- tetragonal H2KPdRb (I4mm): MS2 theoretical bandgap 1.00 eV
- rhombohedral lanthanum aluminate (R-3c): B3LYP theoretical bandgap 5.83 eV; vs observed: band gap 5.6 eV (single crystal, optical measurement)
- monoclinic Ca3I2MgNP (Pm): DSH theoretical bandgap 2.98 eV
- monoclinic AlSbO4 (aluminum antimonate) (P2_1/c): B1WC theoretical bandgap 3.50 eV
- cubic AlN4Sc3 (Pm-3m), (001) plane strained biaxially by +4.5%: HSE06 theoretical bandgap 1.40 eV
- tetragonal GaNb4Si (I422): r2SCAN theoretical bandgap 0.00 eV
- TaV2Ru (F-43m): LDA theoretical bandgap 0.00 eV
- Na2YAgI5Br (P1): r2SCANh theoretical bandgap 4.07 eV
- InAlN2 (P3m1), -1.5% uniaxial strain along [0001]: PBEsol theoretical bandgap 0.73 eV; vs observed: Al0.5In0.5N (alloy, wurtzite, P63mc): optical gap 2.56 eV (film, sputtered on sapphire, degenerate n-type 10^20-10^21 cm-3, Burstein-Moss shifted)
- NaRhS2 (R-3m): HISS theoretical bandgap 2.79 eV
- CsLiZnO2 (I-4m2): AM05+U theoretical bandgap 2.93 eV
- monoclinic Br3ClSr4Te2 (Cm): DD-RSH-CAM theoretical bandgap 4.62 eV
- LaLiBi2 (P4/nmm), on the lattice of LaPdBi2: HSE06 theoretical bandgap 0.00 eV
- Ga4P3As (P3m1), +0.5% biaxial strain in the (11-20) plane: r2SCAN theoretical bandgap 1.37 eV; vs observed: GaP0.75As0.25 (alloy, F-43m): band gap 2.12 eV (300 K, indirect, single-crystal epitaxial film, optical measurement)
- V6AlSn (Amm2): TM theoretical bandgap 0.00 eV
- tetragonal Ag2In4Ti (P4/mmm): HISS theoretical bandgap 0.00 eV
- rhombohedral GeLu2MgO6 (R3): HSE06 theoretical bandgap 6.01 eV
- trigonal CsK2Nb2O8Y (P-3m1): r2SCAN theoretical bandgap 4.90 eV
- BaAg3Ga (I4mm): HSE06 theoretical bandgap 0.00 eV
- monoclinic FO2SbZn (P2_1/m): DD-r2SCANH+SOC theoretical bandgap 4.97 eV
- orthorhombic CMoNTi (Pmm2): HSE06 theoretical bandgap 0.00 eV
- WF5 (C2/c): r2SCAN theoretical bandgap 0.00 eV
- hexagonal MgMoN2 (P6_3/mmc), +2.25% [0001]/[11-20] shear strain: PBE0-1/3 theoretical bandgap 2.34 eV
- hexagonal CdKP (P6_3/mmc): r2SCAN50 theoretical bandgap 3.28 eV
- orthorhombic HgSTeZn (Pmm2): SOGGA theoretical bandgap 0.00 eV
- tetragonal Cl2FRb (P4/mmm): HSE06 theoretical bandgap 3.93 eV
- orthorhombic HfN2Ti2 (Immm): HSE06 theoretical bandgap 0.00 eV
- monoclinic Ag2Au2Se4Th (C2/m): r2SCAN theoretical bandgap 0.00 eV
- orthorhombic Bi2O5Zr (Cmc2_1): DD-RSH-CAM theoretical bandgap 4.60 eV
- tetragonal AlGaN3Sc (I4mm), under an applied pressure of 2.5 GPa: rSCAN theoretical bandgap 1.21 eV
- Zr4CN2O (P2/m), on the lattice of Ti4CN2O: HSE12s theoretical bandgap 0.00 eV
- SnGe7Si4 (P1), +1.6% biaxial strain in the (001) plane: PBEsol theoretical bandgap 0.00 eV